NiAs-type NiSe / r2SCAN meta-GGA / mean free path above which phonons carry half of the heat at 300 K (Boltzmann transport, r²SCAN): 9.1 nm / 4-phonon to total scattering rate ratio for heat-carrying modes (phonon BTE, r2SCAN, 300 K): 14.5 %
Th3P4-type Th3Sb4 / HSEsol / volume per atom: 29.1 Å³/atom; vs expt.: volume = 29.51 Å³/atom (diffraction)